| formula | symmetry | case | experimental value | method | remark | result |
|---|---|---|---|---|---|---|
| Pt<sub>8</sub>Ag | I4/mmm | neutral platinum vacancy (next to 10 Pt), calculated in a cell of 27 atoms | - | HSE06 hybrid DFT | - | DOS near E<sub>F</sub> (about ±0.4 eV) 0.803 states/eV per atom |
| 1T-PdSe2 | P-3m1 | sheet, 3 layers | PdSe2 (puckered pentagonal layered, Pbca): work function = 4.88 eV (film, 20 layers, Kelvin probe force microscopy) | HSEsol | - | vacuum work function 5.22 eV |
| (110) RuPtNi<sub>2</sub>Al<sub>4</sub> surface | P4mm | 6.4 Å thin film | - | DFT (PBEsol) | - | vacuum work function 4.82 eV |
| Ge5Si | P21 | (100) surface, 11.8 Å film, hydrogen-capped | - | GAM | doubtful: it includes the strain energy of another functional's geometry | surface formation energy with respect to the bulk and H<sub>2</sub> molecules 0.186 J/m^2 |
| Ba<sub>2</sub>SnTe<sub>3</sub> | P-3m1 | - | - | MACE-MPA-0 (machine-learned potential) | - | lowest optical phonon frequency at Γ (imaginary shown as negative) 10.22 cm⁻¹ |
| delta-Pd2Al3 | P-3m1 | As substituting for Al (11-fold site), 1 in 27 | - | r²SCAN-L | doubtful: it includes the strain energy of another functional's geometry | substitution energy E<sub>sub</sub> 1.30 eV |
| Pt2SnBi | P-6m2 | (11-20) surface, 10.6 Å film | - | HSE12s | - | vacuum work function 4.55 eV |
| ZrIrNiAl | F-43m | (110) surface, 4.4 Å film | - | r2SCAN meta-GGA | - | vacuum work function 3.78 eV |
| Fe<sub>3</sub>Co<sub>2</sub>PtNi<sub>6</sub> | P3m1 | silver-for-nickel substitution (site 2 of 6), 5.56% Ag doping | - | r2SCAN meta-GGA | - | length of lattice vector a 2.554 Å; unit cell dimension c 24.80 Å; mean dopant–neighbour distance over the 12 closest atoms 2.579 Å; atomic volume change ΔΩ/Ω<sub>0</sub> 1.572 % |
| (110) YScRhPt surface | P4mm | 4.7 Å thin film | - | r2SCAN meta-GGA | - | vacuum work function 3.35 eV |
| Hg<sub>2</sub>Zn<sub>5</sub>S<sub>6</sub>Se | P1 | - | - | r2SCAN meta-GGA | - | computed maximum gap around the Fermi energy 1.206 eV; computed energy gap between occupied and unoccupied states 1.206 eV |
| (001) α-NaSbS<sub>2</sub> surface | - | 11.3 Å thin film | - | DFT (PBEsol) | - | specific surface energy 0.25 J/m^2 |
| (001) AlNbO<sub>4</sub> surface | P2/c | 9.7 Å thin film | - | r2SCAN meta-GGA | - | specific surface energy 1.54 J/m^2 |
| (0001) Au<sub>3</sub>AgSn<sub>3</sub> surface | R-3 | 11.5 Å thin film | - | HISS | - | vacuum work function 4.47 eV |
| (11-20) CaCu<sub>2</sub>Al surface | R3m | 10.4 Å thin film | - | HSE12s | doubtful: it includes the strain energy of another functional's geometry | specific surface energy 1.02 J/m^2 |
| (100) TaSiP surface | P4/nmm | 10.2 Å thin film | - | r²SCAN+SOC | - | vacuum work function 4.64 eV |